According to BEEF-vdW, Sr2CoB2O6 (space group C2/m) (-1.5% biaxial strain in the (001) plane) has a magnetic moment of 0.27 μB per atom. According to DFT (PBEsol), hexagonal MnSe (space group P6₃/mmc) (in the MnTe lattice) has a magnetic moment of 0.00 μB per atom. According to AM05, tetragonal Co₆NiRu (space group P4/mmm) has a magnetic moment of 1.27 μB per atom. According to r2SCAN meta-GGA, tetragonal Cu₃Fe₆Ni₂Pd (space group P4/mmm) has a magnetic moment of 1.62 μB per atom. At the DFT (PBEsol) level, trigonal Bi₂Ca₃MnO₉ (space group P3̄m1) shows a magnetic moment of 0.21 μB per atom. According to HSEsol, orthorhombic CuFeSi (space group Cmcm) has a magnetic moment of 0.00 μB per atom. According to TASK, triclinic MnNaO₅P (space group P1̄) (shear strain of +4.5% between the [001] and [010] directions) has a magnetic moment of 0.00 μB per atom. Measurements on MnO6ReSr2 (double perovskite, P21/c) at ambient pressure find a saturation moment per atom of 0.28 μB (4.2 K, at 5 T). According to BEEF-vdW, cubic MnO₆ReSr₂ (space group Fm3̄m) (under an applied pressure of 4 GPa) (remark: doubtful) has a magnetic moment of 0.20 μB per atom. Measurements on unstrained CoGeMn2 (F-43m) find a saturation moment per atom of 0.7475 μB (polycrystal, 5 K, SQUID). According to HSE06 hybrid DFT, tetragonal CoGeMn₂ (space group P4/mmm) (under biaxial strain of -3% in the (001) plane) (remark: doubtful: it relaxed to a cell whose proportions differ from the given one's by over 8%) has a magnetic moment of 2.53 μB per atom. According to DFT-LDA, tetragonal Ni₅Ru₄ (space group I4/mmm) (in the Ru₄Ir₅ lattice) has a magnetic moment of 0.00 μB per atom. At the GAM level, Ca2CuF8 (space group C2/m) shows a magnetic moment of 0.09 μB per atom. At the r2SCAN meta-GGA level, orthorhombic Ag₁₄CoNi (space group Cmmm) shows a magnetic moment of 0.12 μB per atom. According to r2SCAN meta-GGA, monoclinic As₂Li₂MnO₇ (space group C2/c) has a magnetic moment of 0.00 μB per atom. According to r2SCAN meta-GGA, Ta2Co9Ni (space group P4/mmm) has a magnetic moment of 0.88 μB per atom. According to DFT (PBEsol), Ag2MnCl4 (space group I-4) has a magnetic moment of 0.71 μB per atom. According to r2SCAN meta-GGA, tetragonal Cu₂FeO₈Ru (space group I4̄) (in the FeRuAg₂O₈ lattice) has a magnetic moment of 0.13 μB per atom. At the AM05 level, orthorhombic CrO₂Zn (space group Cmmm) shows a magnetic moment of 0.00 μB per atom. At the r2SCAN meta-GGA level, trigonal Fe₂O₉RuSr₃ (space group P3̄m1) shows a magnetic moment of 0.76 μB per atom. According to HSE12s, cubic CrRb₃Te₄ (space group I4̄3m) has a magnetic moment of 0.12 μB per atom. According to mTASK, orthorhombic Au₃CuMn₂ (space group Cmmm) (shear strain of +3.6% between the [001] and [100] directions) has a magnetic moment of 0.00 μB per atom. In experiments on B6Eu (Pm-3m), the net moment is 1 μB/atom. At the DFT (PBEsol) level, cubic B₆Eu (space group Pm3̄m) shows a magnetic moment of 0.97 μB per atom. According to DFT (PBEsol), orthorhombic CoFe₁₄Pb (space group Cmmm) (in the Fe₁₄CoGa lattice) has a magnetic moment of 2.05 μB per atom. At the mBEEF level, FeCo5Al4 (space group P4/mmm) shows a magnetic moment of 0.56 μB per atom. At the DFT-LDA level, BaSrFe4O8 (space group P-31m) (remark: not the ground state) shows a magnetic moment of 1.38 μB per atom. At the MS-B86bl level, cubic FeInMn₆O₂ (space group Fm3̄m) shows a magnetic moment of 2.25 μB per atom. At the HSE06 hybrid DFT level, hexagonal MnP₂W (space group P6₃/mmc) shows a magnetic moment of 0.66 μB per atom. At the r2SCAN meta-GGA level, MnIn2AlO6 (space group R3) shows a magnetic moment of 0.40 μB per atom. According to GAM, rhombohedral BiCoO (space group R3̄m) has a magnetic moment of 0.95 μB per atom. At the DFT (PBEsol) level, orthorhombic Co₅Mo (space group Cmmm) (under biaxial strain of +3% in the (100) plane) shows a magnetic moment of 0.76 μB per atom. At the DFT (PBEsol) level, tetragonal Fe₂Sn₂Zr (space group I4/mmm) shows a magnetic moment of 1.02 μB per atom. At the r2SCAN meta-GGA level, tetragonal Fe₂NNiPt (space group P4/mmm) (under an applied pressure of 10 GPa) shows a magnetic moment of 1.30 μB per atom. At the r2SCAN meta-GGA level, rhombohedral Cd₃MnTe₄ (space group R3m) (ferromagnetic) shows a magnetic moment of 0.62 μB per atom.